With PBE, we obtain for Ag2LiScCl6 in Fm-3m an average volume per atom of 24 Å3/atom.

With PET-MAD-S 1.6 (machine-learned potential), we obtain for Ge1 Si6 Sn1 in Pm (uniaxially strained by +1.5% along [010]) an average volume per atom of 22 Å3/atom.

Calculations on Cd1 Mg5 S3 Te3 in P3m1 with LDA yield an average volume per atom of 27 Å3/atom.

With PET-OMat-S (machine-learned potential), we obtain for Al2 Fe1 La3 O9 in P4/mmm ((001)-plane biaxial strain: +1.6%) an average volume per atom of 12 Å3/atom.

With MACE-MPA-0 (machine-learned potential), we obtain for C1 Li1 Ni3 in Pm3̄m an average volume per atom of 11 Å3/atom.

With r2SCAN, we obtain for C1 Ge1 Si6 in Cm an average volume per atom of 18 Å3/atom.

Calculations on CsNiCl3 in R-3m with MACE-MPA-0 (machine-learned potential) yield an average volume per atom of 27 Å3/atom. Experimentally, CsNiCl3 (P63/mmc) has a volume of 25.93 Å³/atom (100 K, diffraction).

Calculations on Mg1 O4 V2 in Cmcm with SevenNet-l3i5 (machine-learned potential) yield an average volume per atom of 10 Å3/atom. In the lab, Mg1 O4 V2 (Fd-3m) shows a volume of 10.66 Å³/atom (diffraction).

With LDA, we obtain for K2TeCl6 in Fm-3m an average volume per atom of 26 Å3/atom. As measured, K2TeCl6 (Fm-3m) has a volume of 28.96 Å³/atom (diffraction).

With PET-OMAD-S (machine-learned potential), we obtain for Br3 Cs1 Pb1 in I4/mcm an average volume per atom of 39 Å3/atom. In the lab, Br3 Cs1 Pb1 (Pnma) shows a volume of 39.83 Å³/atom (diffraction).

Calculations on Fe1 Nb1 O5 Sr1 in C2/c with PBE+U yield an average volume per atom of 15 Å3/atom.

With GFN1-xTB (tight binding), we obtain for B1 In5 N6 in P31m an average volume per atom of 15 Å3/atom.

With MACE-MPA-0 (machine-learned potential), we obtain for Ca1 O8 Pb1 Pt6 in Pm3̄ an average volume per atom of 13 Å3/atom.

Calculations on Hf2 O8 Si1 W1 in P3m1 (at p = 4 GPa) with optB88-vdW yield an average volume per atom of 24 Å3/atom.

With PBEsol, we obtain for Co1 Cr1 O4 Pt2 in C2/m an average volume per atom of 10 Å3/atom.

With CHGNet 0.3.0 (machine-learned potential), we obtain for NaLuTi2O6 in Amm2 an average volume per atom of 12 Å3/atom.